Computed values

With PET-MAD-S 1.6+D3(BJ) (machine-learned potential), we obtain for Si$_{2}$CGe [I$\bar{4}$2d] ((001) plane strained biaxially by +1%) (remark: without LO-TO splitting) a top optical phonon of 674 cm-1.
Calculations on SnPbBa$_{2}$O$_{6}$ [P4/mmm] (+1% uniaxial deformation along [110]) with r2SCAN+D3(BJ) (remark: doubtful: the average over energy may be far from the value at the Fermi level itself, and can even change the other way) yield a density of states within about 0.2 eV of the Fermi level of 0.188 states/eV per atom.
Calculations on Ca5As3H [P63/mcm] (-1% biaxial strain in the (0001) plane) with B3LYP yield a computed smallest direct gap of 1.677 eV.
With PBE, we obtain for MoSnO$_{4}$F$_{2}$ [Pmmm] (under an applied pressure of 6 GPa) a lattice constant a of 3.805 Å, a lattice constant b of 4.067 Å, a lattice constant c of 7.739 Å, a density of 4.391 g/cm³, a mean distance to the nearest neighbour of 1.897 Å and a shortest distance from F to its first shell of neighbours of 2.033 Å.
Calculations on RhIr [P4/mmm] ((001) plane strained biaxially by -2.25%) with PBE (remark: without LO-TO splitting) yield a top optical phonon of 212 cm-1.
With HSE06@PBE, we obtain for SnCdO$_{2}$ [I4mm] a computed smallest direct gap of 1.300 eV.
With PBEsol, we obtain for rhodium (Rh) (under an applied pressure of 7.5 GPa) a volume of 13.2 Å³/atom. As measured, Rh (Fm-3m) at ambient pressure has a volume of 13.75 Å³/atom (diffraction).
With PBEsol, we obtain for Sn2CoTaO6 [Fm-3m] an energy of formation of -1.67 eV/atom.